First-principles data

cubic TiOs$_{2}$Pb in Fm$\bar{3}$m
functional: HISS
polycrystalline longitudinal sound velocity: 5.127 km/s
polycrystalline transverse sound velocity: 2.803 km/s
θ$_{D}$^el: 370.7 K

orthorhombic CoPdAgIn in Pmmm
functional: DFT (PBEsol)
remark: doubtful: it relaxed to a cell whose proportions differ from the given one's by over 8%
incompressibility: 147 GPa

Ti3WIr2 in P4/mmm
functional: r2SCAN meta-GGA
volume per atom: 15.1 Å³ per atom

tetragonal Mg$_{4}$LaSi$_{3}$ in P4/mmm
functional: DFT (PBEsol)
incompressibility: 64 GPa

VRhZn in P4/nmm, -3% biaxial strain in the (001) plane, other dimensions held
functional: DFT (PBEsol)
remark: doubtful: the average over energy may be far from the value at the Fermi level itself, and can even change the other way
electronic density of states near the Fermi level (within about 0.2 eV): 0.583 states/eV per atom

tetragonal CoAlGe in P4/nmm, +2% biaxial strain in the (110) plane, other dimensions held
functional: DFT (PBEsol)
remark: without LO-TO splitting
highest-frequency Γ mode without LO–TO splitting: 328 cm^-1

tetragonal Sr$_{2}$IrH$_{5}$ in I4mm, +1.2% uniaxial strain along [001]
functional: PET-OMAD-S (machine-learned potential)
softest optical mode frequency at q = 0 (negative if unstable): 115.8 cm^-1

rhombohedral Li$_{2}$OsCl$_{6}$ in R$\bar{3}$
functional: r2SCAN+rVV10
electronic density of states near the Fermi level (within about 0.2 eV): 0.505 states/eV per atom
degree of spin polarisation around E$_{F}$: -100 %
largest atomic spin magnetic moment: 1.527 μB

1T-MnO2 in P-3m1
functional: rVV10
remark: without LO-TO splitting
highest-frequency Γ mode without LO–TO splitting: 568 cm^-1
experiment: MnO2 (lambda, delithiated spinel, Fd-3m): highest zone-centre phonon 640 cm⁻¹ (powder, ex situ Raman mapping)

Ti3MoRu2 in Cmmm
functional: r2SCAN+SOC
electronic density of states near the Fermi level (within about 0.2 eV): 0.744 states/eV per atom

AgCu5 in P4/mmm, at 5 GPa
functional: BEEF-vdW
volume per atom: 12.9 Å³ per atom

monoclinic LaAg$_{3}$Al in Cm
functional: BEEF-vdW
formation enthalpy: -0.23 eV per atom

tetragonal SrCaO$_{2}$ in P4/nmm, 4 + 4 superlattice
functional: DFT-LDA
theoretical E$_{g}$: 3.23 eV

hexagonal Sc$_{3}$AlN in P6$_{3}$/mmc
functional: MS-PBEl
formation enthalpy: -0.93 eV per atom

tetragonal SiGe$_{9}$ in I$\bar{4}$m2, +1.6% uniaxial strain along [110], other dimensions held
functional: DFT-LDA
remark: without LO-TO splitting
highest-frequency Γ mode without LO–TO splitting: 394 cm^-1

orthorhombic Ti$_{5}$Ga in Cmmm, +2% uniaxial strain along [001]
functional: r2SCAN meta-GGA
largest Ti–ligand distance in the first coordination shell: 2.905 angstrom

ZnTiIrGa in F-43m
functional: DFT (PBEsol)
volume per atom: 14.2 Å³ per atom

orthorhombic CaYPtGa in Amm2
functional: DFT (PBEsol)
incompressibility: 67 GPa

tetragonal BaSrCaRuO$_{6}$ in I$\bar{4}$
functional: DFT (PBEsol)
volume per atom: 13.8 Å³ per atom

rock salt calcium telluride
functional: TM
volume per atom: 31.7 Å³ per atom
experiment: volume 31.93 Å³/atom (diffraction)

ZrGe in Pnma
functional: DFT (PBEsol)
resistivity ρ at 300 K: 24.0 μΩ cm
experiment: resistivity 61.8 μΩ cm (298 K)

CaPtH2 in R-3m
functional: DFT (PBEsol)
remark: doubtful
static relative permittivity: 21.1

orthorhombic Cs$_{2}$Pt$_{3}$Se$_{4}$ in Fmmm
functional: r2SCAN meta-GGA
formation enthalpy: -0.84 eV per atom

rhombohedral NaLuPoTe in R3m, 1 + 1 superlattice
functional: r2SCAN meta-GGA
effective mass of electrons: 0.45 m₀

RhNiCuAl3 in Amm2
functional: DFT (PBEsol)
incompressibility: 151 GPa

ThCr2Si2-type LaPd$_{2}$As$_{2}$, on the lattice of CaPd2As2
functional: r2SCAN meta-GGA
electronic density of states near the Fermi level (within about 0.2 eV): 0.296 states/eV per atom

rhombohedral barium nitride hydride (Ba$_{2}$NH) in R3m
functional: SOGGA
theoretical smallest direct gap: 1.392 eV

trigonal MgHg$_{2}$Zn$_{3}$S$_{6}$ in P3m1, at 0.5 GPa
functional: HSE06 hybrid DFT
remark: without LO-TO splitting
highest-frequency Γ mode without LO–TO splitting: 390 cm^-1

Zr3Pd4P4 in I-42m
functional: r2SCAN meta-GGA
softest optical mode frequency at q = 0 (negative if unstable): -50.28 cm^-1

GaBiS3 in P21/m
functional: DFT (PBEsol)
remark: doubtful
static relative permittivity: 41.4

trigonal TaWMo$_{2}$C$_{4}$ in P3m1
functional: PET-OMat-S (machine-learned potential)
softest optical mode frequency at q = 0 (negative if unstable): 109.6 cm^-1

Na2AgInSe2 in P-6m2
functional: HSE06 hybrid DFT
volume per atom: 24.2 Å³ per atom